According to r2SCAN+rVV10, Ba4CuInBi4 (Pnma) has a computed smallest direct band-gap energy Eg,dir of 0.45 eV.

According to r2SCAN+U, perovskite NaVF3 has a computed smallest direct band-gap energy Eg,dir of 2.66 eV.

According to r2SCAN+rVV10, SO (I4) has a computed smallest direct band-gap energy Eg,dir of 1.45 eV.

At the HSE level, AgCu2AsS4 (Pmn2_1) shows a computed smallest direct band-gap energy Eg,dir of 1.28 eV.

At the HSE level, TiVO2 (P6_3/mmc) shows a computed smallest direct band-gap energy Eg,dir of 1.66 eV, a theoretical density of 5.61 g/cm^3 and a decomposition energy (negative if stable) of 91 meV/atom.

According to HSE, Ba2Ni2PdO5 (I-4m2) has a computed smallest direct band-gap energy Eg,dir of 2.43 eV.

At the r²SCAN level, ZnPdScF7 (P-1) shows a computed smallest direct band-gap energy Eg,dir of 2.04 eV.

At the HSE level, Mn2SiO4 (I-42d) shows a computed smallest direct band-gap energy Eg,dir of 4.20 eV.

According to HSE, GdIBr (R3m) has a computed smallest direct band-gap energy Eg,dir of 1.49 eV.

At the r2SCAN+rVV10 level, ScGaTe2Se (Pnma) shows a computed smallest direct band-gap energy Eg,dir of 1.20 eV.

According to HSE, monoclinic N2O4 has a computed smallest direct band-gap energy Eg,dir of 4.25 eV.

At the r²SCAN level, Ca2Gd2O5 (P-3) shows a computed smallest direct band-gap energy Eg,dir of 4.45 eV.

According to r2SCANh, V2SbO6 (P4_2/mnm) has a computed smallest direct band-gap energy Eg,dir of 1.30 eV, a theoretical density of 5.63 g/cm^3 and a decomposition energy (negative if stable) of 0 meV/atom.

According to r2SCAN+U, Cs2NiFeO4 (C2) has a computed smallest direct band-gap energy Eg,dir of 1.97 eV and a computed band gap in the presence of spin-orbit coupling of 1.90 eV.

At the HSE level, Cs7(CN)Br6 (P1) shows a computed smallest direct band-gap energy Eg,dir of 5.85 eV.

At the HSE level, Zn2SiSe4 (I-4) shows a computed smallest direct band-gap energy Eg,dir of 2.77 eV and a theoretical density of 4.78 g/cm^3.

According to HSE, CaY2S4 (I-4m2) has a computed smallest direct band-gap energy Eg,dir of 2.03 eV.

At the r2SCAN+rVV10 level, CuHgPCl (P2_1/c) shows a computed smallest direct band-gap energy Eg,dir of 0.79 eV.

At the r2SCAN+rVV10 level, HfO(NO3)2 (Pbcn) shows a computed smallest direct band-gap energy Eg,dir of 3.46 eV.

In the lab, Fe3O4 (Fd-3m) shows a density of 5180 kg/m³ (cubic, 293 K). According to HSE, magnetite (Fe3O4) (Fd-3m) has a computed smallest direct band-gap energy Eg,dir of 0.96 eV, a theoretical density of 5.16 g/cm^3 and a decomposition energy (negative if stable) of 7 meV/atom.

According to HSE, MnAl2O5 (Cc) has a computed smallest direct band-gap energy Eg,dir of 3.21 eV, a theoretical density of 4.39 g/cm^3 and a decomposition energy (negative if stable) of 22 meV/atom.

At the HSE level, LiPaUO6 (Pbcn) shows a computed smallest direct band-gap energy Eg,dir of 3.64 eV and a theoretical density of 8.76 g/cm^3.

At the HSE level, Ag6O(SeO3)2 (R-3m) shows a computed smallest direct band-gap energy Eg,dir of 2.49 eV, a theoretical density of 6.23 g/cm^3 and a decomposition energy (negative if stable) of 85 meV/atom.

According to r2SCAN+rVV10, RuWO4N (P-421m) has a computed smallest direct band-gap energy Eg,dir of 0.49 eV.

According to HSE, Li2MnSiO4(O2) (P21/m) has a computed smallest direct band-gap energy Eg,dir of 2.67 eV and a theoretical density of 3.45 g/cm^3.

At the r2SCAN+rVV10 level, Mn3SiSe5 (Pmn21) shows a computed smallest direct band-gap energy Eg,dir of 0.86 eV.

According to r²SCAN, BaAuInO4 (P-1) has a computed smallest direct band-gap energy Eg,dir of 2.55 eV.

According to HSE, Sr15Ti6Tc4O35 (Immm) has a computed smallest direct band-gap energy Eg,dir of 2.39 eV.

According to HSE, BaSr2O3 (P-3m1) has a computed smallest direct band-gap energy Eg,dir of 4.15 eV.

At the r²SCAN level, BaSn2O5 (C2/m) shows a computed smallest direct band-gap energy Eg,dir of 2.35 eV.

According to r²SCAN, ScTa3N6 (R3) has a computed smallest direct band-gap energy Eg,dir of 2.02 eV.

Experimentally, BaS2 (C2/c) has an optical gap of 2.7 eV (give or take 0.1, taken as an indirect gap, at room temperature, from a Tauc plot of transmittance, on a polycrystalline film). Experimentally, BaS2 (YbS2 type, C2/c) has a density of 3.84 g/cm³ (single crystal, X-ray density, X-ray diffraction). According to HSEsol, BaS2 (Pna2_1) has a computed smallest direct band-gap energy Eg,dir of 3.35 eV, a computed band gap in the presence of spin-orbit coupling of 3.20 eV, a theoretical density of 3.85 g/cm^3 and a decomposition energy (negative if stable) of 19 meV/atom.